Calculated properties

formula, space group, case, experiment, theory, remark, result
Al2LuO6Sc, #164, -, -, MACE-MPA-0 (machine-learned potential), -, formation energy from the elements -3.44 eV atom⁻¹
copper(I) telluride, #63, -, -, DFT-r2SCAN, -, cell volume per atom 20.7 Å^3/atom
In2N5Sc3, #166, +0.75% biaxial strain in the (0001) plane, -, MACE-MPA-0+D3(BJ) (machine-learned potential), -, frequency of the lowest Γ-point optical mode (negative values denote imaginary frequencies) 76.98 1/cm
Mo3InTe3, P63/m, +1% uniaxial strain along [11-20], -, PET-OMAD-S (machine-learned potential), -, frequency of the lowest Γ-point optical mode (negative values denote imaginary frequencies) 34.98 1/cm
indium fluoride, #167, -, -, DFT-r2SCAN, without LO-TO splitting, highest Γ-point phonon frequency 593 1/cm
klockmannite copper(II) selenide, -, +0.8% uniaxial strain along [0001], unstrained CuSe (P63/mmc): volume = 19.31 Å³/atom (diffraction), DFT-PBEsol, -, cell volume per atom 19.7 Å^3/atom
CsNaGe2Br6, Pm, -, -, DFT-r2SCAN, doubtful, directionally averaged hole effective mass (harmonic mean) 1.976 m_0
Hf2PtNiGe2, P-4m2, -, -, DFT-PBE, doubtful: the gap is so narrow that the bands may be inverted, directionally averaged hole effective mass (harmonic mean) 0.405 m_0
PbSi4C7, P-6, +0.75% uniaxial strain along [1-100], -, PBE+D3(BJ), -, mean transverse strain ε_trans -0.167 %
CsNa2CuTe2, P4mm, -, -, DFT-PBEsol, -, frequency of the lowest Γ-point optical mode (negative values denote imaginary frequencies) -59.49 1/cm
Mg2CdZnO4, P4/mmm, +1.5% biaxial strain in the (001) plane, -, DFT (LDA), -, strain energy E_s 3.865 meV atom⁻¹; direction-averaged in-plane stress σ_ip (positive for tension) 4.076 GPa
MgCdZn2O4, P3m1, +2.25% uniaxial strain along [11-20], -, DFT-HSE06, -, "theoretical direct gap E_g,dir 1.862 eV"